Computed values

formula; space group; system; theory; volume [Å³/atom]; experiment
In2B3N5; Fmm2, No. 42; under 1.5 GPa pressure; rev-vdW-DF2; 11; -
NiO; R-3m, No. 166; under biaxial strain of +2% in the (11-20) plane; DFT (PBEsol); 9; unstrained NiO (Fm-3m): volume = 9.12 Å³/atom (diffraction)
gamma-InSe; -; under 1.5 GPa pressure; PET-OMAD-S+D3(BJ) (machine-learned potential); 26; -
InGaAlN3; Cm, No. 8; -; PET-OMat-S+D3(BJ) (machine-learned potential); 12; -